WTi3Se5Te3 (P3m1) (at 0.5 GPa) was studied in rVV10, where its volume equals 24.0 Å³ per atom. Within EAM (force field), hcp Ni (P6₃/mmc, No. 194) is found to have a volume of 10.7 Å³ per atom. Measurements on Ni (Fm-3m) find a volume of 10.94 Å³/atom (293 K, diffraction).